Calculated properties

We ran r2SCAN meta-GGA on BaCu2GeS4 (P3121, #152) ((0001) biaxial strain, ε = +0.8%) and found that its unit-cell edge length a is 6.276 Å, its unit cell dimension c is 15.37 Å, its density is 4.421 g cm⁻³, its average nearest-neighbor distance ⟨d_NN⟩ is 2.384 Å, its shortest Ba–X distance (X in the first shell) is 3.160 Å and its maximum first-shell bond length around barium is 4.017 Å. Experiment gives unstrained BaCu2GeS4 (P3121) a = 6.209 Å (single crystal, 296 K, single-crystal X-ray diffraction). Experiment gives unstrained BaCu2GeS4 (trigonal) a density of 4.432 g/cm³ (single crystal, calculated from X-ray cell).
We ran r2SCAN meta-GGA on RbHPo (Amm2) and found that its unit-cell edge length a is 6.501 Å, its b-axis lattice constant is 6.110 Å, its unit cell dimension c is 10.29 Å, its density is 4.799 g cm⁻³, its average nearest-neighbor distance ⟨d_NN⟩ is 2.393 Å and its Rb–neighbour distance averaged over the 4 closest atoms is 3.262 Å.